Task: estimate the MACE-MPA-0 (machine-learned potential) result for lanthanum niobate [P2/c].
Answer: shear modulus (Hill average) 49.78 GPa, Young's modulus (Hill average) 132.0 GPa, Poisson's ratio (Hill average) 0.326, longitudinal speed of sound in a polycrystal 5.774 km/s, transverse speed of sound in a polycrystal 2.932 km/s and elastic Debye temperature 404.6 K

Q: What does rev-vdW-DF2 give for a sheet of MoSTe (remark: doubtful)?
A: The ionization potential is 6.00 eV.

Task: estimate the PBEsol result for Gd2SeS [R-3m].
Answer: formation energy -2.08 eV per atom

Measurements on MgPb2TeO6 (Fm-3m) find a highest zone-centre phonon of 761 cm⁻¹ (powder, Raman).
Q: What does PBEsol give for double perovskite MgPb2TeO6 [Fm-3m] (remark: without LO-TO splitting)?
A: The highest zone-center phonon frequency is 754 cm⁻¹.

Task: estimate the PBEsol0 result for yttrium orthoaluminate [Imma].
Answer: theoretical band gap 6.70 eV

Task: estimate the LDA result for a two-dimensional (2D) nanosheet of PtSSe (on the lattice of SnSSe).
Answer: theoretical band gap 1.30 eV

Task: estimate the r²SCAN result for a two-dimensional (2D) nanosheet of TiZr2S4Se2.
Answer: ionization potential 6.15 eV

Q: What does r²SCAN give for HfRu2NiSi4 [Pm] (+0.5% uniaxial strain along [001])?
A: The volume is 14.3 Å³ per atom.

Task: estimate the optB88-vdW result for TiVO4 [I-4m2].
Answer: density of states within about 0.2 eV of the Fermi level 0.542 states/eV per atom, spin polarisation near the Fermi level 95.41 % and largest spin moment on one atom 0.958 μB

Q: What does PBE give for Sn5SiGe6 [P31m] (+1.5% shear strain between [1-100] and [11-20])?
A: The energy relative to the unstrained cell is 0.702 meV/atom and the shear stress is 0.509 GPa.

Task: estimate the MACE-MPA-0+D3(BJ) (machine-learned potential) result for Hf2ZrSnO8 [I-42m].
Answer: formation energy -3.22 eV per atom

Q: What does LDA give for GaAlN2 [Pmn2_1] (+2.4% uniaxial strain along [100])?
A: The theoretical band gap is 2.74 eV.

Q: What does PBE+U give for K5MnF9 [Pmc2_1]?
A: The net magnetic moment is 0.20 μB per atom.

Task: estimate the HSE06 result for Cs2Cu2Br3Cl3 [Fmm2] (on the lattice of Cs2Au2Br3Cl3).
Answer: theoretical smallest direct gap 0.842 eV

Task: estimate the MACE-MPA-0 (machine-learned potential) result for Co2PdPt [P2_1/m].
Answer: bulk modulus 208 GPa

Q: What does WC give for Fe3PdNi2 [C2/m] (+2% biaxial strain in the (001) plane, other dimensions held)?
A: The density of states within about 0.2 eV of the Fermi level is 0.839 states/eV per atom, the spin polarisation near the Fermi level is -63.37 % and the largest spin moment on one atom is 2.871 μB.

Q: What does LDA give for TaNbAsP [Imm2] (+0.5% biaxial strain in the (100) plane)?
A: The volume is 16.2 Å³ per atom.

Q: What does PET-OMAD-S (machine-learned potential) give for Sr3Ru2O5Br2 [I4/mmm] (+3% biaxial strain in the (001) plane)?
A: The volume is 16.7 Å³ per atom.

Q: What does rVV10 give for orthorhombic platinum silicide [Pnma]?
A: The density of states within about 0.2 eV of the Fermi level is 0.249 states/eV per atom.

Q: What does HSE06@PBE give for YGa2AlN4 [Pm] (-2.4% biaxial strain in the (001) plane, other dimensions held)?
A: The theoretical smallest direct gap is 3.653 eV.

Q: What does PET-OMat-S (machine-learned potential) give for Fe4As [Pm-3m]?
A: The volume is 16.4 Å³ per atom.

Q: What does r²SCAN give for B2 AlPd [Pm-3m]?
A: The density of states within about 0.2 eV of the Fermi level is 0.297 states/eV per atom.

Task: estimate the r²SCAN result for NaYbS2 [R-3m] (on the lattice of NaYbSe2).
Answer: mean electron effective mass 0.62 electron masses

Task: estimate the PBE result for Li2TaAsO6 [P4/m].
Answer: shear modulus (Hill average) 114.1 GPa, Young's modulus (Hill average) 277.5 GPa, elastic constant C11 277.5 GPa, elastic constant C12 121.3 GPa, elastic constant C13 61.78 GPa and elastic constant C33 431.7 GPa

Q: What does PBEsol give for a two-dimensional (2D) nanosheet of WMoO6 (-2% uniaxial strain in its plane, at right angles to a shortest lattice vector)?
A: The hole mass (harmonic mean over directions) is 1.179 m_e.

As measured, MgGd (Pm-3m) has a net moment of 2.5 μB/atom (roughly, the net moment of a canted state, at a low temperature, by magnetisation measurements).
Q: What does PBEsol give for CsCl-type MgGd?
A: The net magnetic moment is 3.81 μB per atom.

Q: What does PET-OMAD-S (machine-learned potential) give for WSe3 [P4/nmm] (remark: doubtful: it relaxed to a cell whose proportions differ from the given one's by over 8%)?
A: The elastic constant C11 is 68.94 GPa, the elastic constant C12 is 56.16 GPa, the elastic constant C13 is 12.11 GPa, the elastic constant C33 is 13.87 GPa and the elastic constant C44 is -1.45 GPa.

Task: estimate the PBE result for PbZn2S2Se [P3m1].
Answer: mean electron effective mass 1.21 electron masses

Q: What does PET-MAD-S 1.6 (machine-learned potential) give for Hf2GeSiO8 [Cmm2]?
A: The volume is 10.5 Å³ per atom.

Task: estimate the optB88-vdW result for WSSe [P-3m1] (+1.5% uniaxial strain along [11-20], other dimensions held).
Answer: lowest optical phonon at the zone centre (negative if imaginary) 23.00 cm⁻¹

Task: estimate the PET-MAD-S 1.6 (machine-learned potential) result for Ti5HfCN5 [Cm] (+1% uniaxial strain along [100]).
Answer: energy relative to the unstrained cell 1.356 meV/atom and uniaxial stress, positive in tension 4.248 GPa

Q: What does PBEsol give for NdOBr [Cmme] (-0.75% uniaxial strain along [100])?
A: The largest spin moment on one atom is 2.830 μB, the energy relative to the unstrained cell is 0.311 meV/atom and the uniaxial stress, positive in tension is -0.807 GPa.